We ran r²SCAN on HfAuAl intermetallic (Pnma) and found that its ΔHf is -0.59 eV atom⁻¹.

We ran r²SCAN on SmAu4Sn2 intermetallic (I4/mmm) and found that its density is 12.93 g cm⁻³, its energy relative to competing phases is 172 meV atom⁻¹ and its electronic DOS g(EF) is 0.33 per eV per atom.

When NbFeAs (F-43m) is calculated with GGA-PBE, the modulus of elasticity in shear is 95 GPa and the elastic modulus (E) is 244 GPa.

When La2Tb3Mg3 intermetallic (Pn-3m) is calculated with GGA-PBE (remark: 4f moments left out), the net magnetic moment μ is 0.00 μB/atom.

When rubidium hexafluoroiridate(V) (RbIrF6) (R-3m) is calculated with r²SCAN, the density is 4.97 g cm⁻³, the energy relative to competing phases is -61 meV atom⁻¹ and the E_coh is 3.79 eV atom⁻¹.

We ran r²SCAN on the strontium actinium iron oxide Sr2Ac2Fe4O11 (P4/mmm) and found that its density is 6.94 g cm⁻³, its energy relative to competing phases is 39 meV atom⁻¹ and its E_coh is 5.75 eV atom⁻¹.

When the gadolinium copper silicide GdCuSi (P-6m2) (element: H) is calculated with r²SCAN, the average binding energy of interstitial H is 0.26 eV atom⁻¹, the volumetric strain ΔV/V0 due to filling with H is 0.3 %, the moles of H atoms taken up per mole of host formula units is 1, the energy above the convex hull of competing phases when fully loaded with hydrogen is 95 meV atom⁻¹ and the average volume change per H atom added is 0.2 Å3.

When the potassium copper chromium selenide KCuCr2Se4 (C2) is calculated with r²SCAN, the degree of spin polarisation of a current flowing in the best direction is 0.0 %, the largest altermagnetic band splitting is 0.00 eV, the avg. altermagnetic splitting ΔE_avg is 0.000 eV and the energy of the lowest non-altermagnetic order relative to the lowest altermagnetic order is -3.2 meV per magnetic atom.

We ran r2SCAN+rVV10 on Ba2(OH)4·3H2O (Pm) and found that its ΔHf is -1.53 eV atom⁻¹.

We ran PBEsol+DMFT at 600 K on spinel MgV2O4 (Fd-3m) (double counting: following, kelvin: 600) and found that its magnetic-ion contribution to the states at the poorer edge of that gap is 88 %.

When NaIO3 (Pc) is calculated with r2SCAN+rVV10, the density is 4.11 g cm⁻³ and the E_coh is 3.17 eV atom⁻¹. As measured, NaIO3 (orthorhombic, Pnma) has a density of 4.4 g/cm³.

When the niobium tungsten chloride NbWCl6 (C2) is calculated with r2SCAN+U+rVV10, the ΔHf is -1.26 eV atom⁻¹.

We ran r²SCAN on CeReB2 (Pnma) and found that its modulus of elasticity in shear is 111.7 GPa and its elastic modulus (E) is 284 GPa.

We ran r²SCAN on Ca2Ti5O12 (C2/m) and found that its density is 3.55 g cm⁻³ and its E_coh is 6.59 eV atom⁻¹.

We ran r²SCAN on UAsS (P4/nmm) (remark: the magnetic order is undecided) and found that its site magnetic moment (max.) is 2.39 μ_B, its magnetization is 0.49 T, its abs((N_↑ − N_↓)/(N_↑ + N_↓)) at EF is 72 % and its ferromagnetic stabilization energy relative to the lowest competing magnetic order is 1 meV per magnetic atom. As measured, it has an ordered moment of 1.2 μB (ZrSiS type, for U) and a saturation moment per atom of 0.39 μB (4.2 K, spontaneous moment from easy-axis magnetisation).

We ran HSE on BHS (Cc) and found that its calculated band gap is 4.39 eV.